Calculated properties

crystal; symmetry; system; method; remark; result; expt.
Fr2Mn2BrCl5; Amm2; -; hybrid DFT (HSE06); not the ground state; lowest optical-branch frequency at the BZ center (negative for an imaginary mode) 20.04 cm^-1; -
half-Heusler HfPdSn; -; -; hybrid DFT (HSE06); -; calculated energy gap 0.60 eV; -
K2ScF5; P4/mmm; -; r2SCAN+D3(BJ)-ATM; without LO-TO splitting; highest phonon wavenumber at q = 0 (without LO–TO splitting) 571 cm^-1; -
brookite TiO2; Pbca; +0.8% uniaxial strain along [001]; Buckingham (force field); -; volume per atom 10.6 A^3/atom; unstrained TiO2 (Pbca): volume = 10.72 Å³/atom (diffraction)
AlSiP; R3m; -; RS-DDH; -; calculated smallest direct gap 2.518 eV; -
Ba2SnO4; Pbam; -; DFT (PBEsol); -; "lowest optical-branch frequency at the BZ center (negative for an imaginary mode) 65.06 cm^-1; direction-averaged optical dielectric constant 4.447; zero-frequency electronic refractive index (directional average) 2.109"; -
BaSrMoWO8; I-4m2; -; DFT (PBEsol); doubtful; hole effective mass (harmonic mean over directions) 2.431 m_0; -
KAsTe2; R3m; -; DFT (PBEsol); -; conduction-band effective mass 0.11 m_0; -
Zn5STe4; Imm2; -; Stillinger-Weber (force field); without LO-TO splitting; highest phonon wavenumber at q = 0 (without LO–TO splitting) 411 cm^-1; -
Zr2Co2Ag; Immm; +1.5% biaxial strain in the (001) plane, other dimensions held; DFT (r2SCAN); -; "mean nearest-neighbour (NN) spacing 2.470 Å; min. Ag–1NN distance 2.678 Å; longest Ag–X distance (X = first-shell neighbor) 2.678 Å"; -
Al3BSb4; Amm2; -; DFT (r2SCAN); -; "cell length a 4.199 Å; b lattice parameter 8.446 Å; cell parameter along the c axis 11.99 Å; calculated density 4.521 g/cm3; mean nearest-neighbour (NN) spacing 2.492 Å; mean Sb NN distance 2.448 Å"; -
NbTaAl6; C2/m; -; PET-OMAD-S (machine-learned potential); -; volume per atom 15.6 A^3/atom; -
Ba2TiTaO6; Fm-3m; -; DFT (PBEsol); -; "DOS near E_F (about ±0.2 eV) 0.214 states/eV per atom; arithmetic mean of the Voigt and Reuss shear moduli 106.6 GPa; Young's modulus (Voigt–Reuss–Hill average) 267.4 GPa; single-crystal elastic constant C11 334.1 GPa; single-crystal elastic constant C12 104.8 GPa; single-crystal elastic constant C44 101.5 GPa"; -
moganite (SiO2); -; +1.5% equibiaxial strain in (100); DFT (PBEsol); -; volume per atom 13.4 A^3/atom; unstrained SiO2 (C2/c): volume = 12.67 Å³/atom (298 K, diffraction)
CaYPt4Ga2; P-6m2; -; DFT (PBEsol); without LO-TO splitting; highest phonon wavenumber at q = 0 (without LO–TO splitting) 228 cm^-1; -
Cu2HgSiSTe2Se; Cm; -; HISS; -; calculated smallest direct gap 1.343 eV; -
Si-III; -; -1% equibiaxial strain in (111); vdW-DF2; -; calculated energy gap 0.00 eV; unstrained Si (Ia-3): band gap = 0.03 eV (far-infrared transmission)
LaIr2Zn2B; P4/mmm; -; DFT (PBEsol); without LO-TO splitting; highest phonon wavenumber at q = 0 (without LO–TO splitting) 653 cm^-1; -
Ta3NbC2Se4; Cm; -; r2SCAN+D3(BJ); -; ΔE_f -0.93 eV per atom; -
AlAsSiSe; P3m1; +2% uniaxial strain along [11-20]; HSE06+D3; -; lowest optical-branch frequency at the BZ center (negative for an imaginary mode) 68.34 cm^-1; -
Cu2HfP2; P-3m1; -; PET-OMAD-S (machine-learned potential); -; volume per atom 14.9 A^3/atom; -
Li3ClI2; Imm2; -; WC; -; calculated smallest direct gap 4.249 eV; -
Pt2SiGe3; P3m1; with the lattice vectors of Sn2SiGe3; DFT (r2SCAN); "doubtful: a control may not isolate what it is meant to, or may not be quite as described; without LO-TO splitting"; highest phonon wavenumber at q = 0 (without LO–TO splitting) 336 cm^-1; -
ZrRuZn; P-62m; -; hybrid DFT (HSE06); -; calculated energy gap 0.00 eV; -